{"formula": "ZrRuFePb", "sg": "F-43m", "xc": "r²SCAN", "calculated density [g/cc]": 11.45, "average nearest-neighbor distance [Å]": 2.778, "a [Å]": 6.416, "average distance from the Pb site to its 8 nearest neighbors [Å]": 2.778}
{"formula": "RbCsF₂", "sg": "P4/mmm, no. 123", "xc": "r²SCAN", "calculated density [g/cc]": 4.891, "average nearest-neighbor distance [Å]": 3.023, "a [Å]": 3.523, "c-axis lattice parameter [Å]": 7.015, "average distance from the F site to its 14 nearest neighbors [Å]": 3.249}
{"formula": "Zr2Pt3In2", "sg": "R-3m", "xc": "r²SCAN", "calculated density [g/cc]": 11.78, "average nearest-neighbor distance [Å]": 2.799, "a [Å]": 4.662, "c-axis lattice parameter [Å]": 22.41, "average distance from the Pt site to its first coordination shell [Å]": 2.971}
{"formula": "rock-salt CsF", "sg": "Fm-3m", "case": "-0.8% uniaxial strain along [001]", "xc": "r²SCAN", "calculated density [g/cc]": 4.660, "average nearest-neighbor distance [Å]": 2.983, "minimum first-shell distance around F [Å]": 2.983, "maximum first-shell bond length around fluorine [Å]": 3.012, "mean transverse normal strain [%]": 0.165, "observed": "unstrained CsF (Fm-3m): density 4.64 g/cm³ (single crystal)"}
{"formula": "NiCu", "sg": "I41/amd", "xc": "r²SCAN", "calculated density [g/cc]": 9.341, "average nearest-neighbor distance [Å]": 2.481, "a [Å]": 3.531, "c-axis lattice parameter [Å]": 6.971, "average distance from the Ni site to its 12 nearest neighbors [Å]": 2.486}
{"formula": "Nb2B", "sg": "R3m", "xc": "r²SCAN", "calculated density [g/cc]": 7.639, "average nearest-neighbor distance [Å]": 2.389, "a [Å]": 3.022, "c-axis lattice parameter [Å]": 32.42, "average distance from the Nb site to its first coordination shell [Å]": 2.825}
{"formula": "Ti6InSn2", "sg": "P-62m", "xc": "r²SCAN", "calculated density [g/cc]": 6.215, "average nearest-neighbor distance [Å]": 2.771, "a [Å]": 7.472, "c-axis lattice parameter [Å]": 3.534, "average distance from the In site to its 9 nearest neighbors [Å]": 2.784}
{"formula": "antifluorite K₂O", "xc": "r²SCAN", "calculated density [g/cc]": 2.418, "average nearest-neighbor distance [Å]": 2.759, "a [Å]": 6.372, "average distance from the K site to its 4 nearest neighbors [Å]": 2.759, "observed": "density 2.32 g/cm³ (cubic, 293 K, listed as specific gravity), a = 6.436 Å (anti-fluorite, 298 K)"}
{"formula": "NaCl-type BaO", "case": "+0.5% biaxial strain in the (001) plane", "xc": "r²SCAN", "calculated density [g/cc]": 5.944, "average nearest-neighbor distance [Å]": 2.761, "minimum first-shell distance around O [Å]": 2.761, "maximum first-shell bond length around oxygen [Å]": 2.785, "(001) out-of-plane strain [%]": -0.358, "observed": "unstrained BaO (Fm-3m): density 5.992 g/cm³"}
{"formula": "Rb₂As₂Cl₃F₅", "sg": "P1, no. 1", "xc": "GGA-PBEsol", "calculated density [g/cc]": 2.809, "average nearest-neighbor distance [Å]": 2.153, "a [Å]": 5.115, "lattice parameter b [Å]": 7.691, "mean Cl NN distance [Å]": 2.482}
{"formula": "Al₄AgCa", "sg": "F4̄3m, no. 216", "xc": "r²SCAN", "calculated density [g/cc]": 3.611, "average nearest-neighbor distance [Å]": 2.899, "a [Å]": 7.779, "average distance from the Ag site to its 16 nearest neighbors [Å]": 3.262}
{"formula": "InSnCu₂Au₂", "sg": "I4mm, no. 107", "xc": "r²SCAN", "calculated density [g/cc]": 11.69, "average nearest-neighbor distance [Å]": 2.690, "a [Å]": 4.037, "c-axis lattice parameter [Å]": 13.16, "average distance from the In site to its 9 nearest neighbors [Å]": 2.875}
{"formula": "NbTaSc₂O₈", "sg": "P2, no. 3", "xc": "r²SCAN", "calculated density [g/cc]": 5.846, "average nearest-neighbor distance [Å]": 1.947, "a [Å]": 4.814, "lattice parameter b [Å]": 5.689, "c-axis lattice parameter [Å]": 5.103, "lattice parameter β (conventional cell) [°]": 91.26}
{"formula": "FeCo₂", "sg": "C2/c, no. 15", "xc": "GGA-PBEsol", "calculated density [g/cc]": 8.995, "average nearest-neighbor distance [Å]": 2.441, "a [Å]": 7.325, "lattice parameter b [Å]": 4.307, "c-axis lattice parameter [Å]": 4.762, "lattice parameter β (conventional cell) [°]": 121.4}
{"formula": "rock-salt YN", "case": "+3% uniaxial strain along [001]", "xc": "HSE", "calculated density [g/cc]": 5.774, "average nearest-neighbor distance [Å]": 2.426, "minimum first-shell distance around N [Å]": 2.426, "maximum first-shell bond length around nitrogen [Å]": 2.514, "mean transverse normal strain [%]": -0.596, "observed": "unstrained YN (Fm-3m): density 5.887 g/cm³ (X-ray)"}
{"formula": "ReLi₂Cl₆", "sg": "R3̄, no. 148", "xc": "r2SCAN+D3(BJ)", "calculated density [g/cc]": 3.578, "average nearest-neighbor distance [Å]": 2.402, "a [Å]": 6.195, "c-axis lattice parameter [Å]": 17.29, "average distance from the Re site to its 6 nearest neighbors [Å]": 2.367}
{"formula": "Cu₂Mo", "sg": "Fd3̄m, no. 227", "xc": "r²SCAN", "calculated density [g/cc]": 9.777, "average nearest-neighbor distance [Å]": 2.511, "a [Å]": 6.717, "average distance from the Cu site to its 6 nearest neighbors [Å]": 2.375}
{"formula": "Mo₄ZrTi", "sg": "F4̄3m, no. 216", "xc": "r²SCAN", "calculated density [g/cc]": 8.262, "average nearest-neighbor distance [Å]": 2.799, "a [Å]": 7.491, "average distance from the Ti site to its 16 nearest neighbors [Å]": 3.140}
{"formula": "Ti₄S₇O", "sg": "P1, no. 1", "xc": "GGA-PBEsol", "calculated density [g/cc]": 3.162, "average nearest-neighbor distance [Å]": 2.186, "a [Å]": 4.752, "lattice parameter b [Å]": 4.785, "c-axis lattice parameter [Å]": 9.976}
{"formula": "In₃Os", "sg": "P4₂/mnm, no. 136", "xc": "r²SCAN", "calculated density [g/cc]": 9.761, "average nearest-neighbor distance [Å]": 2.674, "a [Å]": 7.033, "c-axis lattice parameter [Å]": 7.356, "average distance from the Os site to its 9 nearest neighbors [Å]": 2.779}
{"formula": "TaZnN₂", "sg": "P4/mmm, no. 123", "xc": "r²SCAN", "calculated density [g/cc]": 11.11, "average nearest-neighbor distance [Å]": 2.157, "a [Å]": 3.084, "c-axis lattice parameter [Å]": 4.314, "average distance from the Zn site to its 6 nearest neighbors [Å]": 2.173}
{"formula": "WSnSe₂Te₂", "sg": "P3m1, no. 156", "xc": "r2SCAN+rVV10", "calculated density [g/cc]": 7.684, "average nearest-neighbor distance [Å]": 2.736, "a [Å]": 3.536, "c-axis lattice parameter [Å]": 14.29, "average distance from the Sn site to its 6 nearest neighbors [Å]": 2.938}
{"formula": "TiNbTa4C6", "sg": "C2/m", "xc": "r²SCAN", "calculated density [g/cc]": 11.80, "average nearest-neighbor distance [Å]": 2.208, "a [Å]": 5.443, "lattice parameter b [Å]": 9.434, "c-axis lattice parameter [Å]": 5.442, "lattice parameter β (conventional cell) [°]": 109.4}
{"formula": "Mg₂Sr₃BaAs₃P", "sg": "Cm, no. 8", "xc": "r²SCAN", "calculated density [g/cc]": 3.982, "average nearest-neighbor distance [Å]": 2.844, "a [Å]": 16.56, "lattice parameter b [Å]": 4.430, "c-axis lattice parameter [Å]": 8.011, "lattice parameter β (conventional cell) [°]": 91.16}
{"formula": "AuSc₃Y₃Si₂", "sg": "P6̄2m, no. 189", "xc": "GGA-PBEsol", "calculated density [g/cc]": 5.404, "average nearest-neighbor distance [Å]": 2.882, "a [Å]": 7.429, "c-axis lattice parameter [Å]": 4.209, "average distance from the Au site to its 9 nearest neighbors [Å]": 2.907}
{"formula": "MgLiCsS₂", "sg": "C2/m, no. 12", "xc": "HSE", "calculated density [g/cc]": 3.012, "average nearest-neighbor distance [Å]": 2.659, "a [Å]": 13.38, "lattice parameter b [Å]": 4.140, "c-axis lattice parameter [Å]": 10.43, "lattice parameter β (conventional cell) [°]": 119.4}
{"formula": "CrWV₂Ta₂", "sg": "P4mm, no. 99", "xc": "GGA-PBEsol", "calculated density [g/cc]": 13.21, "average nearest-neighbor distance [Å]": 2.620, "mean bond length at the Ta site for 14-fold coordination [Å]": 2.863, "mean bond length at the V site for 14-fold coordination [Å]": 2.843}
{"formula": "YAsTe", "sg": "P4/nmm, no. 129", "xc": "GGA-PBEsol", "calculated density [g/cc]": 6.696, "average nearest-neighbor distance [Å]": 2.972, "a [Å]": 4.020, "c-axis lattice parameter [Å]": 8.945, "average distance from the Y site to its 9 nearest neighbors [Å]": 3.068}
{"formula": "CsK2Sb", "sg": "Fm-3m", "case": "-1% biaxial strain in the (001) plane", "xc": "r²SCAN", "calculated density [g/cc]": 3.459, "average nearest-neighbor distance [Å]": 3.730, "minimum first-shell distance around K [Å]": 3.730, "maximum first-shell bond length around potassium [Å]": 3.730, "(001) out-of-plane strain [%]": 0.861}
{"formula": "Rh", "sg": "P63/mmc", "xc": "r²SCAN", "calculated density [g/cc]": 12.44, "average nearest-neighbor distance [Å]": 2.687, "a [Å]": 2.690, "c-axis lattice parameter [Å]": 8.773, "average distance from the Rh site to its 12 nearest neighbors [Å]": 2.689, "observed": "Rh (Fm-3m): density 12.41 g/cm³ (wrought metal)"}
{"formula": "LaTi5Al4", "sg": "P4/mmm", "xc": "GGA-PBEsol", "calculated density [g/cc]": 4.620, "average nearest-neighbor distance [Å]": 2.794, "a [Å]": 3.320, "c-axis lattice parameter [Å]": 15.85, "average distance from the Ti site to its first coordination shell [Å]": 2.753}
{"formula": "CrB-type YGe", "sg": "Cmcm", "xc": "r²SCAN", "calculated density [g/cc]": 5.901, "average nearest-neighbor distance [Å]": 2.829, "a [Å]": 4.282, "lattice parameter b [Å]": 10.73, "c-axis lattice parameter [Å]": 3.955, "average distance from the Y site to its 7 nearest neighbors [Å]": 3.041, "observed": "a = 4.262, b = 10.694, c = 3.941 Å (powder, diffraction, on the paper's own axes)"}